Formula, Space group, System, Functional, Remark, Result, experimental value
Ga6AlAs7, Cm, -, GGA-PBEsol, -, calculated widest gap near the Fermi level 0.541 eV; calculated gap between filled and empty levels 0.541 eV, -
TiO2, Fd-3m, "Ge-on-Ti substitution (Ge(Ti)), 1 in 8", PBE0, -, calculated widest gap near the Fermi level 5.715 eV; calculated gap between filled and empty levels 5.715 eV, undoped TiO2 (phase not stated): band gap 3.2 eV
MgZnO2, P-4m2, "neutral vacant O site (Vac(O)), 32-atom cell", r²SCAN+D4, -, calculated widest gap near the Fermi level 2.670 eV; calculated gap between filled and empty levels 2.670 eV, "MgZnO2 (alloy, P63mc): band gap 4.5 eV (film)"
La3YO6, P3m1, "neutral vacant O site (Vac(O)) (site 4 of 6), 30-atom cell", HSE06@PBE, -, calculated widest gap near the Fermi level 3.818 eV; calculated gap between filled and empty levels 1.571 eV, -
CdAlInTe4, I-4, "neutral antisite Al on the In sublattice (Al(In)), 35-atom cell", GGA-PBEsol, -, calculated widest gap near the Fermi level 1.345 eV; calculated gap between filled and empty levels 1.345 eV, -
ZnO, Immm, under -1% of biaxial strain in the (110) plane, PBE0@PBE, -, calculated widest gap near the Fermi level 3.177 eV; calculated gap between filled and empty levels 3.177 eV, "unstrained ZnO (adamantine, P63mc): band gap 3.3 eV (300 K)"
Ba3HfZr2O9, P2/m, "neutral Hf-on-Zr antisite, 30-atom cell", PBE0@PBE, -, calculated widest gap near the Fermi level 5.892 eV; calculated gap between filled and empty levels 5.892 eV, -
MgO, R-3m, under -2.4% of biaxial strain in the (111) plane, HSE, -, calculated widest gap near the Fermi level 6.530 eV; calculated gap between filled and empty levels 6.530 eV, unstrained MgO (Fm-3m): band gap 8.0 eV (probably optical gap)
Hf3ZrO8, I-42m, -, HSE06@PBE, -, calculated widest gap near the Fermi level 6.450 eV; calculated gap between filled and empty levels 6.450 eV, -
GeAsSe, -, "Ga-on-Ge substitution (Ga(Ge)) (site 1 of 2) in a sheet, 25% Ga", HSE, "doubtful: a missing or small moment may come from starting with too little spin, or none", calculated widest gap near the Fermi level 2.520 eV; calculated gap between filled and empty levels 0.000 eV; net spin moment of the cell 0.000 μB; largest spin moment on one atom 0.000 μB, -
HfSnO4, I41md, -, mBJ, -, calculated widest gap near the Fermi level 3.974 eV; calculated gap between filled and empty levels 3.974 eV, -
ScAlN2, P3m1, "Ge-on-N substitution (Ge(N)) (next to 3 Al and 1 Sc), 1 in 18", GGA-PBEsol, -, calculated widest gap near the Fermi level 1.171 eV; calculated gap between filled and empty levels 0.350 eV, -
gamma-CaSO4, P6222, "neutral vacant S site (Vac(S)), 36-atom cell", HSE, -, calculated widest gap near the Fermi level 3.023 eV; calculated gap between filled and empty levels 2.234 eV; net spin moment of the cell 2 μB; largest spin moment on one atom 0.845 μB, -
Mg4GeSiO8, I-4, -, optB86b-vdW, -, calculated widest gap near the Fermi level 3.906 eV; calculated gap between filled and empty levels 3.906 eV, -
Cd5SSe4, Imm2, "Br-on-Se substitution (Br(Se)) (site 1 of 2), 12.5% Br", r²SCAN, -, calculated widest gap near the Fermi level 0.948 eV; calculated gap between filled and empty levels 0.000 eV, -
In4TeSe2S, P3m1, "neutral Te-on-Se antisite (site 1 of 2), 32-atom cell", HSE06@PBE, -, calculated widest gap near the Fermi level 0.886 eV; calculated gap between filled and empty levels 0.886 eV, -
Li2TaNbO6, Amm2, -, HSE06@PBE, -, calculated widest gap near the Fermi level 5.350 eV; calculated gap between filled and empty levels 5.350 eV, -
AlHfN2F, P-6m2, -, GGA-PBE, -, calculated widest gap near the Fermi level 1.928 eV; calculated gap between filled and empty levels 1.928 eV, -
3C-SiC, F-43m, "N-on-C substitution (N(C)), 1 in 27", GGA-PBE, -, calculated widest gap near the Fermi level 1.397 eV; calculated gap between filled and empty levels 0.000 eV, "undoped SiC (3C, F-43m): band gap 2.39 eV"
Mg3Zn5O8, Pm, -, r²SCAN+rVV10, -, calculated widest gap near the Fermi level 2.055 eV; calculated gap between filled and empty levels 2.055 eV, -
YScSi2O7, C2, "Al substituting for Si, 1 in 6", HSEsol, -, calculated widest gap near the Fermi level 4.935 eV; calculated gap between filled and empty levels 1.568 eV; net spin moment of the cell 1 μB; largest spin moment on one atom 0.624 μB, -
Li6SbBi, R-3m, "Te-on-Bi substitution (Te(Bi)), under -0.5% of biaxial strain in the (0001) plane ({111} on the underlying cubic axes), 1 in 4", HSE, doubtful, calculated widest gap near the Fermi level 0.907 eV; net spin moment of the cell 0.250 μB; largest spin moment on one atom 0.009 μB, -
Al5P4As, I-4m2, -, PBE0, -, calculated widest gap near the Fermi level 2.847 eV; calculated gap between filled and empty levels 2.847 eV, -
MnNiF4, Cmmm, "Ga substituting for Ni, 1 in 4", DFT-LDA, -, calculated widest gap near the Fermi level 0.590 eV; calculated gap between filled and empty levels 0.000 eV, -
B-Ta2O5, -, "neutral vacant Ta site (Vac(Ta)), 28-atom cell", HSE06@PBE, -, calculated widest gap near the Fermi level 2.996 eV; calculated gap between filled and empty levels 2.996 eV; net spin moment of the cell 1 μB; largest spin moment on one atom 0.277 μB, undoped Ta2O5 (phase not stated): band gap 4.2 eV (300 K)
ScInAlN3, Cc, -, DFT-LDA, -, calculated widest gap near the Fermi level 2.296 eV; calculated gap between filled and empty levels 2.296 eV, -
Cd3ZnS2Te2, Cmm2, "Ga-on-Zn substitution (Ga(Zn)), 1 in 4", GGA-PBEsol, -, calculated widest gap near the Fermi level 0.362 eV; calculated gap between filled and empty levels 0.000 eV, -
Hg2ZnTe3, C2, "In-on-Hg substitution (In(Hg)), 1 in 8", r²SCAN, -, calculated widest gap near the Fermi level 0.478 eV; calculated gap between filled and empty levels 0.000 eV, -
SrPbGeO4, P212121, "N substituting for O (site 1 of 4), 1 in 16", HSE, -, calculated widest gap near the Fermi level 1.744 eV; calculated gap between filled and empty levels 1.661 eV; net spin moment of the cell 1 μB; largest spin moment on one atom 0.572 μB, -
In3GaAl2N6, P1, "neutral Ga-on-Al antisite (site 2 of 2), 24-atom cell", HSE, -, calculated widest gap near the Fermi level 1.985 eV; calculated gap between filled and empty levels 1.985 eV, -
Ba3TiMoO8, R3m, "neutral vacant Ba site (Vac(Ba)) (6-fold site), 26-atom cell", revPBE, -, calculated widest gap near the Fermi level 2.833 eV; calculated gap between filled and empty levels 0.000 eV, -
AuBr, P42/ncm, under -1.6% of biaxial strain in the (001) plane, DFT-LDA, -, calculated widest gap near the Fermi level 1.271 eV; calculated gap between filled and empty levels 1.271 eV, -